Simulation summary

| compound | space group | case | method | remark | result | lab value |
|---|---|---|---|---|---|---|
| tetragonal Ag1 Ti2 | I4/mmm, no. 139 | at p = 3 GPa | DFT-LDA | - | density of states within about 0.2 eV of the Fermi level 0.689 states/eV per atom; mean Fermi velocity 3.426 10⁵ m/s | - |
| rhombohedral Al6 Mo1 O12 | R-3, no. 148 | - | DFT (PBEsol) | doubtful | hole mass (harmonic mean over directions) 0.991 m_e | - |
| rock-salt LaAs | Fm-3m, no. 225 | - | PBE+D3(BJ) | - | volume 28.7 Å³/atom | volume 28.72 Å³/atom (diffraction) |
| tetragonal Ge5 Pb1 Si4 | I-4m2, no. 119 | (001) biaxial strain, ε = +1% | r2SCAN meta-GGA | - | strain normal to the (001) plane -0.749 % | - |